Calculated properties

Within r²SCAN, Sc3YN (Pm-3m) (remark: without LO-TO splitting) is found to have a top zone-centre optical mode of 274 1/cm.
KLaTe2 (R-3m) was studied in PET-OMAD-S (machine-learned potential) (remark: without LO-TO splitting), where its top zone-centre optical mode equals 130 1/cm.
layered LiCoO2 (R-3m) (+1.5% biaxial strain in the (0001) plane) was studied in PET-OMAD-S (machine-learned potential) (remark: without LO-TO splitting), where its top zone-centre optical mode equals 583 1/cm. Experiment gives unstrained LiCoO2 (rhombohedral layered, R-3m) a highest zone-centre phonon of 595 cm⁻¹ (Raman spectroscopy).
Within PBE+D3(BJ), β-ZrNCl (at 1.5 GPa) (remark: without LO-TO splitting) is found to have a top zone-centre optical mode of 607 1/cm. Measurements on ZrNCl (R-3m) at ambient pressure find a highest zone-centre phonon of 605 cm⁻¹ (Raman scattering).
L12 ScGa3 (Pm-3m) (-1.5% biaxial strain in the (111) plane) was studied in PET-OMAD-S (machine-learned potential) (remark: without LO-TO splitting), where its top zone-centre optical mode equals 263 1/cm.
Within SevenNet-0 (machine-learned potential), MgGeO2 (R-3m, rhombohedral) (remark: without LO-TO splitting) is found to have a top zone-centre optical mode of 647 1/cm.
Within SevenNet-l3i5 (machine-learned potential), NaTaAs2 (R-3m, rhombohedral) (remark: without LO-TO splitting) is found to have a top zone-centre optical mode of 213 1/cm.
Within DFT-LDA, rock-salt PbTe (Fm-3m) (remark: without LO-TO splitting) is found to have a top zone-centre optical mode of 46 1/cm. In experiments on it, the highest zone-centre phonon is 25.81 cm⁻¹ (rocksalt, single crystal, 100 K, inelastic neutron scattering).
TaHfN (P4/nmm, tetragonal) was studied in GGA-PBEsol (remark: without LO-TO splitting), where its top zone-centre optical mode equals 523 1/cm.
Within GGA-PBEsol, antiperovskite Sc3InB (remark: without LO-TO splitting) is found to have a top zone-centre optical mode of 457 1/cm.
B1 RbI was studied in PET-OMAD-S (machine-learned potential) (remark: without LO-TO splitting), where its top zone-centre optical mode equals 69 1/cm. In experiments on RbI (Fm-3m), the highest zone-centre phonon is 76 cm⁻¹ (film, far-infrared transmission).
CuNi2Si (Fm-3m) was studied in GGA-PBEsol (remark: without LO-TO splitting), where its top zone-centre optical mode equals 303 1/cm.
KSnAs (P6_3mc, hexagonal) was studied in PET-OMAD-S (machine-learned potential) (remark: without LO-TO splitting), where its top zone-centre optical mode equals 209 1/cm.
Within PET-OMAD-S (machine-learned potential), ZnTe (F-43m, cubic) (at 1.5 GPa) (remark: without LO-TO splitting) is found to have a top zone-centre optical mode of 193 1/cm. In the lab, ZnTe (F-43m) at ambient pressure shows a highest zone-centre phonon of 176.8 cm⁻¹ (inelastic neutron scattering at room temperature).
CdHgSe2 (P-4m2, tetragonal) was studied in PET-OMAD-S (machine-learned potential) (remark: without LO-TO splitting), where its top zone-centre optical mode equals 180 1/cm.
Within EAM (force field), D022 TiAl3 (I4/mmm, tetragonal) (remark: doubtful: it relaxed to a cell whose proportions differ from the given one's by over 8%; without LO-TO splitting) is found to have a top zone-centre optical mode of 386 1/cm.
NbTiMo (I4mm) was studied in GGA-PBEsol (remark: without LO-TO splitting), where its top zone-centre optical mode equals 237 1/cm.
matlockite-type PbFBr was studied in PET-OMAD-S (machine-learned potential) (remark: without LO-TO splitting), where its top zone-centre optical mode equals 254 1/cm.
PdTe2 (P-3m1, trigonal) was studied in r²SCAN (remark: without LO-TO splitting), where its top zone-centre optical mode equals 180 1/cm.
C11b Ti2Pd (+1.5% biaxial strain in the (001) plane, other dimensions held) was studied in GGA-PBEsol (remark: without LO-TO splitting), where its top zone-centre optical mode equals 303 1/cm.
ZrTaN2 (P-6m2, hexagonal) was studied in PET-OMat-S (machine-learned potential) (remark: without LO-TO splitting), where its top zone-centre optical mode equals 644 1/cm.
Within r²SCAN, TiMoC (I4_1md, tetragonal) (remark: without LO-TO splitting) is found to have a top zone-centre optical mode of 697 1/cm.
hcp Hf (P6_3/mmc, hexagonal) (+4.5% shear strain between [0001] and [11-20]) was studied in r²SCAN (remark: without LO-TO splitting), where its top zone-centre optical mode equals 102 1/cm.
AlB2-type HfB2 was studied in r²SCAN (remark: without LO-TO splitting), where its top zone-centre optical mode equals 814 1/cm.
Within GGA-PBEsol, B2 ZrRu (Pm-3m, cubic) (remark: without LO-TO splitting) is found to have a top zone-centre optical mode of 191 1/cm.
NiCuIn (I4mm, tetragonal) was studied in MACE-MPA-0 (machine-learned potential) (remark: without LO-TO splitting), where its top zone-centre optical mode equals 192 1/cm.
Be (P6_3/mmc, hexagonal) (at 6 GPa) was studied in GGA-PBEsol (remark: without LO-TO splitting), where its top zone-centre optical mode equals 740 1/cm.
TaVC2 (P-6m2, hexagonal) was studied in SevenNet-l3i5 (machine-learned potential) (remark: without LO-TO splitting), where its top zone-centre optical mode equals 687 1/cm.
Within GGA-PBE, tetragonal GeO2 (-1.2% biaxial strain in the (001) plane) (remark: without LO-TO splitting) is found to have a top zone-centre optical mode of 793 1/cm. In experiments on unstrained GeO2 (rutile-type, P42/mnm), the highest zone-centre phonon is 873 cm⁻¹ (300 K, micro-Raman spectroscopy).
PbGaSiH (P3m1, trigonal) was studied in GGA-PBEsol (remark: without LO-TO splitting), where its top zone-centre optical mode equals 1153 1/cm.
In2PAs (P-4m2) was studied in GGA-PBEsol (remark: without LO-TO splitting), where its top zone-centre optical mode equals 296 1/cm.
Within PET-OMAD-S (machine-learned potential), GaAl2PAs2 (I-4m2) (remark: without LO-TO splitting) is found to have a top zone-centre optical mode of 410 1/cm.